When a neutral sodium monovacancy (V$_{\mathrm{Na}}$) in NaNCO (R3m, rhombohedral) (32-atom cell, from the pure elements) is calculated with DFT-PBE, the formation energy E$_{f}$ is 4.71 eV.
When Cs2PdCl6 (Fm-3m) is calculated with HSE03, the calculated band-gap energy is 2.33 eV.
We ran DFT-PBEsol on a substitutional phosphorus impurity at the silicon site (P$_{\mathrm{Si}}$) in epsilon-iron monosilicide (25% P) and found that its total spin moment per cell is 1 μB and its maximum local spin moment is 0.291 μB.
We ran DFT-PBEsol on TiWO$_{4}$ (P$\bar{4}$2$_{1}$m, tetragonal) and found that its density of states within about 0.4 eV of the Fermi energy is 0.505 states/eV per atom.
When tungsten disilicide (Fmmm, orthorhombic) is calculated with PET-OMat-S (machine-learned potential), the volume is 13.7 Å³/atom. Measurements on WSi2 (I4/mmm) find a volume of 13.48 Å³/atom (diffraction).
When a neutral tin monovacancy (V$_{\mathrm{Sn}}$) (site 1 of 2) in NaBiSn$_{2}$O$_{6}$ (R3, rhombohedral) (30-atom cell) is calculated with DFT-PBEsol, the average nearest-neighbor outward relaxation at the defect site is 0.286 Å and the max. displacement of host atoms is 0.537 Å.
When neutral sulfur on the selenium site (S$_{\mathrm{Se}}$) (site 1 of 3) in a sheet of ordered Sb$_{2}$S$_{0.5}$Se$_{2.5}$ (20-atom cell) is calculated with DFT-PBE, the calculated largest E$_{g}$ near the Fermi energy is 0.519 eV and the calculated energy of the lowest unoccupied state relative to the highest occupied state is 0.519 eV.
We ran DFT-PBE on FeCoMn$_{2}$ (F$\bar{4}$3m, cubic) and found that its length of lattice vector a is 5.673 Å, its calculated density is 8.173 g/cc, its mean nearest-neighbour (NN) spacing is 2.457 Å and its closest atom–atom distance is 2.457 Å.
When a substitutional carbon impurity at the nitrogen site (C$_{\mathrm{N}}$) in germanium nitride (I$\bar{4}$3d, cubic) (1 in 16) is calculated with DFT-PBEsol, the length of lattice vector a is 6.832 Å, the average distance from the impurity site to the 3 nearest atoms is 1.900 Å and the per-atom volume change ΔV/V$_{0}$ is 1.051 %.
When HfOs$_{2}$ Laves phase is calculated with DFT (r2SCAN) (remark: doubtful: it includes the strain energy of another functional's geometry), the heat of formation is -0.43 eV/atom.
When a neutral carbon monovacancy (V$_{\mathrm{C}}$) (next to 2 Hf and 3 Ta) in TaHfC$_{2}$ (P$\bar{6}$m2, hexagonal) (32-atom cell) is calculated with DFT-PBE, the density of states within about 0.4 eV of the Fermi energy is 0.345 states/eV per atom.
We ran PBE+D3 on ordered Sn$_{0.75}$Si$_{0.25}$O$_{2}$ (P2, monoclinic) and found that its electron effective mass m* is 0.21 m_0.
We ran DFT (LDA) on a substitutional silicon impurity at the aluminum site (Si$_{\mathrm{Al}}$) in C11b Cr$_{2}$Al (I4/mmm, tetragonal) (1 in 9) (remark: doubtful: it includes the strain energy of another functional's geometry) and found that its substitution energy is -0.47 eV.
We ran DFT-PBEsol on the (110) surface plane of zinc blende gallium nitride (9.7 Å film) (remark: doubtful: it includes the strain energy of another functional's geometry) and found that its specific surface energy is 1.87 J/m2.
When a substitutional hafnium impurity at the scandium site (Hf$_{\mathrm{Sc}}$) in B2 ScRu (1 in 16) is calculated with MACE-MPA-0 (machine-learned potential), the substitution energy is -0.91 eV.
When a sheet of Zn2PBr (R3m) (3 layers) is calculated with PBE+D3(BJ), the cleavage energy is 0.32 J/m2.
When ordered AgBiSe$_{1.75}$S$_{0.25}$ (R3m, rhombohedral) is calculated with PET-OMat-S (machine-learned potential), the transverse elastic wave velocity in the polycrystal is 1.476 km s⁻¹ and the Debye temperature from elastic wave velocities is 169.4 K.
We ran HSEsol on HfSSe (P2$_{1}$/m, monoclinic) and found that its calculated smallest valence-to-conduction band gap at the same k-point is 1.342 eV.
When ordered Al$_{0.8}$In$_{0.2}$As$_{0.6}$Sb$_{0.4}$ (Cm, monoclinic) is calculated with PBEsol+D3(BJ), the direction-averaged hole mass m$_{h}$ (harmonic mean) is 0.182 m_0 and the mixing energy relative to In$_{5}$As$_{3}$Sb$_{2}$ and Al$_{5}$As$_{3}$Sb$_{2}$ in the Cm structure is 8.084 meV/atom.
We ran HSE06@PBE on the (110) surface plane of cubic potassium antimonide (5.9 Å film) and found that its VBM depth below vacuum is 2.46 eV. Measurements on K3Sb (phase not stated) find an ionisation energy of 2.6 eV (film, effective photoemission threshold of photocathode).
When Hf$_{3}$C$_{2}$N (Immm, orthorhombic) is calculated with DFT (LDA) (remark: doubtful: it includes the strain energy of another functional's geometry), the heat of formation is -1.59 eV/atom.
When ordered MgGe$_{0.5}$Si$_{0.5}$N$_{2}$ (Pc, monoclinic) is calculated with PET-OMAD-S (machine-learned potential), the volume is 11.2 Å³/atom.
When ordered In$_{0.2}$Ga$_{0.4}$Al$_{0.4}$As (Cm, monoclinic) is calculated with PBE0@PBE, the calculated smallest valence-to-conduction band gap at the same k-point is 1.807 eV.
When ordered Sn$_{0.25}$Ge$_{0.25}$Si$_{0.5}$O$_{2}$ (P1, triclinic) is calculated with SevenNet-l3i5+D3(BJ) (machine-learned potential), the modulus of rigidity (Hill average) is 16.33 GPa, the modulus of elasticity (Hill average) is 39.20 GPa, the ω$_{max}$(Γ) of the simulation cell is 1109 cm-1, the mixing energy relative to GeSiO$_{4}$ and SnSiO$_{4}$ in the C2 structure is -5.600 meV/atom, the VRH Poisson's ratio is 0.200 and the aggregate compressional wave velocity V$_{P}$ is 3.707 km s⁻¹.
We ran PBE0@PBE on the (001) surface plane of rock salt silver chloride (Fm$\bar{3}$m, cubic) (21.8 Å film) and found that its VBM depth below vacuum is 7.02 eV. In the lab, AgCl (Fm-3m) shows an ionisation energy of 6 eV (photoemission threshold).
When MgZn$_{2}$S$_{3}$ (Cm, monoclinic) is calculated with CHGNet 0.3.0 (machine-learned potential), the volume is 21.2 Å³/atom.
We ran DFT-PBE on a neutral platinum monovacancy (V$_{\mathrm{Pt}}$) (10-fold site) in NiPt$_{3}$Si$_{4}$ (I4mm, tetragonal) (32-atom cell) and found that its average nearest-neighbor outward relaxation at the defect site is -0.063 Å and its max. displacement of host atoms is 0.214 Å.
When CdI2-type iron(II) bromide (P$\bar{3}$m1, trigonal) is calculated with rev-vdW-DF2, the volume is 24.2 Å³/atom. Measurements on FeBr2 (P-3m1) find a volume of 25.63 Å³/atom (293 K, diffraction).
We ran DFT-PBE on a neutral oxygen interstitial (O$_{\mathrm{i}}$) in Zr$_{2}$CN (R$\bar{3}$m, rhombohedral) (28-atom cell, from the pure elements) (remark: doubtful: it includes the strain energy of another functional's geometry) and found that its formation energy E$_{f}$ is 0.22 eV.
When the (110) surface of Ca3BN3 (P4/mmm) (7.6 Å film) is calculated with HSE06@PBE, the EA is 1.82 eV.
When ordered HgS$_{0.5}$Te$_{0.5}$ (R3m, rhombohedral) is calculated with r²SCAN+D4 (remark: doubtful: it includes the strain energy of another functional's geometry), the heat of formation is -0.16 eV/atom.
When tetragonal zirconium dioxide is calculated with HSE06@PBE, the calculated smallest valence-to-conduction band gap at the same k-point is 6.172 eV. Experiment gives ZrO2 (tetragonal, P42/nmc) a smallest direct gap of 5.87 eV (film, nanostructure, 5 nm layers in Al2O3 nanolaminate, Al2O3 absorption subtracted, optical transmission and reflection).